Simulation summary

When RhCu3Al8 (space group C2) (under biaxial strain of +2.4% in the (001) plane) is calculated with optB88-vdW, the near-Fermi-level density of states (DOS, window half-width ≈ 0.4 eV) is 0.354 states/eV per atom.
When beta-Fe2PO5 (space group I41/amd) is calculated with PBEsol (remark: doubtful), the near-Fermi-level density of states (DOS, window half-width ≈ 0.4 eV) is 0.295 states/eV per atom.
We ran WC on Ti3W3C5 (space group Cm) (+2.4% biaxial strain in the (001) plane, other dimensions held) and found that its near-Fermi-level density of states (DOS, window half-width ≈ 0.4 eV) is 0.377 states/eV per atom.
We ran GFN1-xTB (tight binding) on B6N5P (space group Cm) and found that its near-Fermi-level density of states (DOS, window half-width ≈ 0.4 eV) is 0.158 states/eV per atom.
We ran LDA on V2AlO4 (space group I41/amd) (under biaxial strain of -1.5% in the (001) plane) (remark: doubtful) and found that its near-Fermi-level density of states (DOS, window half-width ≈ 0.4 eV) is 0.400 states/eV per atom.
We ran PBE on Nb3Ru6Co2Ni (space group Pmm2) (pressure: 8 GPa) and found that its near-Fermi-level density of states (DOS, window half-width ≈ 0.4 eV) is 0.976 states/eV per atom.
We ran r2SCAN on Sc3B5N8 (space group P3m1) and found that its near-Fermi-level density of states (DOS, window half-width ≈ 0.4 eV) is 0.252 states/eV per atom.
When W3AlC2 (space group P63/mmc) (+3.38% shear, axes [11-20] and [0001]) is calculated with LDA, the near-Fermi-level density of states (DOS, window half-width ≈ 0.4 eV) is 0.647 states/eV per atom.
When LuMnHg2 (space group P4/mmm) is calculated with PBEsol, the near-Fermi-level density of states (DOS, window half-width ≈ 0.4 eV) is 0.676 states/eV per atom and the largest single-site spin moment (m_max) is 3.765 Bohr magnetons.
We ran PBEsol on MoCr3O8 (space group P2/m) (uniaxial [001] strain of -1.6%) and found that its near-Fermi-level density of states (DOS, window half-width ≈ 0.4 eV) is 0.356 states/eV per atom, its near-EF spin polarization is 55.86 %, its largest single-site spin moment (m_max) is 2.301 Bohr magnetons, its ΔE vs. the undeformed cell is 1.353 meV per atom and its uniaxial stress σ (positive in tension) is -2.543 GPa.
When PdPt2Ni9 (space group P4/mmm) is calculated with LDA, the near-Fermi-level density of states (DOS, window half-width ≈ 0.4 eV) is 1.559 states/eV per atom, the near-EF spin polarization is -58.60 % and the largest single-site spin moment (m_max) is 0.765 Bohr magnetons.
When Mo5B6 (space group Cmmm) (in the unit cell of Ta5B6) is calculated with r2SCAN, the near-Fermi-level density of states (DOS, window half-width ≈ 0.4 eV) is 0.447 states/eV per atom.
When Nb3VSe8 (space group P3m1) (+3.38% shear, axes [0001] and [1-100]) is calculated with PBE, the near-Fermi-level density of states (DOS, window half-width ≈ 0.4 eV) is 0.638 states/eV per atom, the near-EF spin polarization is -6.82 % and the largest single-site spin moment (m_max) is 1.216 Bohr magnetons.
When VPt2Si3 (space group Pmc21) (under biaxial strain of -2.4% in the (001) plane) is calculated with TPSS, the near-Fermi-level density of states (DOS, window half-width ≈ 0.4 eV) is 0.327 states/eV per atom.
We ran r2SCAN on AgTlBi2O7 (space group I-4m2) (pressure: 2.5 GPa) and found that its near-Fermi-level density of states (DOS, window half-width ≈ 0.4 eV) is 0.278 states/eV per atom.
We ran PW91 on TiTa2NbSi8 (space group Pmm2) and found that its near-Fermi-level density of states (DOS, window half-width ≈ 0.4 eV) is 0.430 states/eV per atom.
We ran r2SCAN on GdSb (space group I4/mmm) and found that its near-Fermi-level density of states (DOS, window half-width ≈ 0.4 eV) is 0.126 states/eV per atom and its largest single-site spin moment (m_max) is 6.803 Bohr magnetons.
When Fe6CuSn4 (space group R-3m) (at 20 GPa) is calculated with PBEsol, the near-Fermi-level density of states (DOS, window half-width ≈ 0.4 eV) is 0.701 states/eV per atom, the near-EF spin polarization is -34.01 % and the largest single-site spin moment (m_max) is 1.909 Bohr magnetons.
We ran r2SCAN on Chevrel-phase BaMo6S8 (-1.5% biaxial (0001) strain at constant perpendicular cell length) and found that its near-Fermi-level density of states (DOS, window half-width ≈ 0.4 eV) is 0.475 states/eV per atom, its ΔE vs. the undeformed cell is 3.826 meV per atom and its average of the two in-plane principal stresses (tension taken as positive) is -2.138 GPa.
We ran WC on HfZr4Ti3Si8 (space group Pm) (+1.5% biaxial strain in the (001) plane, other dimensions held) and found that its near-Fermi-level density of states (DOS, window half-width ≈ 0.4 eV) is 0.385 states/eV per atom.
When Co8Sb3As (space group P4mm) (spin-paired calculation) is calculated with PBEsol (remark: doubtful), the near-Fermi-level density of states (DOS, window half-width ≈ 0.4 eV) is 1.483 states/eV per atom.
We ran PBE on Ta7NbC8 (space group C2/m) (under biaxial strain of +2% in the (001) plane) and found that its near-Fermi-level density of states (DOS, window half-width ≈ 0.4 eV) is 0.336 states/eV per atom, its ΔE vs. the undeformed cell is 17.20 meV per atom and its average of the two in-plane principal stresses (tension taken as positive) is 11.96 GPa.
When HfWTi2O8 (space group Imm2) (-1.6% uniaxial strain along [010]) is calculated with PBEsol (remark: doubtful: the average over energy may be far from the value at the Fermi level itself, and can even change the other way), the near-Fermi-level density of states (DOS, window half-width ≈ 0.4 eV) is 0.472 states/eV per atom and the near-EF spin polarization is 30.32 %.
When GeFe2O4 (space group Fd-3m) (ferromagnetic) is calculated with PBEsol, the near-Fermi-level density of states (DOS, window half-width ≈ 0.4 eV) is 0.459 states/eV per atom, the near-EF spin polarization is -98.92 % and the largest single-site spin moment (m_max) is 3.560 Bohr magnetons. Experiment gives GeFe2O4 (Fd-3m) an ordered moment of 3 μB (for Fe, give or take 0.1, in a non-coplanar order with six propagation vectors, by neutron diffraction, on a single crystal).
We ran r2SCAN+rVV10 on CaMn2Pb2 (space group I4/mmm) (collinear AFM, moments changing sign from one (001) plane to the next) and found that its near-Fermi-level density of states (DOS, window half-width ≈ 0.4 eV) is 0.485 states/eV per atom and its largest single-site spin moment (m_max) is 4.066 Bohr magnetons.
When WTaS4 (space group P-3m1) is calculated with rVV10 (remark: doubtful), the near-Fermi-level density of states (DOS, window half-width ≈ 0.4 eV) is 0.328 states/eV per atom.
We ran PBE on TaMo3Se8 (space group P-6m2) (under biaxial strain of -1.6% in the (0001) plane) (remark: doubtful) and found that its near-Fermi-level density of states (DOS, window half-width ≈ 0.4 eV) is 0.215 states/eV per atom.
We ran LDA on Ti3ZrSe6Te2 (space group Pm) and found that its near-Fermi-level density of states (DOS, window half-width ≈ 0.4 eV) is 0.362 states/eV per atom.
When Li4Sr (space group P63/mmc) (uniaxially strained by +2.4% along [0001], zero transverse strain) is calculated with WC, the near-Fermi-level density of states (DOS, window half-width ≈ 0.4 eV) is 0.619 states/eV per atom.
When Au4Ag5Sn3 (space group P3m1) (+2.4% biaxial (0001) strain at constant perpendicular cell length) is calculated with PBEsol, the near-Fermi-level density of states (DOS, window half-width ≈ 0.4 eV) is 0.238 states/eV per atom and the average of the two in-plane principal stresses (tension taken as positive) is 4.898 GPa.
We ran PBE on TiNb3Al2C2 (space group P-3m1) (under biaxial strain of +1% in the (0001) plane) and found that its near-Fermi-level density of states (DOS, window half-width ≈ 0.4 eV) is 0.393 states/eV per atom, its ΔE vs. the undeformed cell is 2.725 meV per atom and its average of the two in-plane principal stresses (tension taken as positive) is 3.187 GPa.
We ran revTPSS on AuAgGa4 (space group Pmn21) (remark: doubtful: the average over energy may be far from the value at the Fermi level itself, and can even change the other way) and found that its near-Fermi-level density of states (DOS, window half-width ≈ 0.4 eV) is 0.324 states/eV per atom.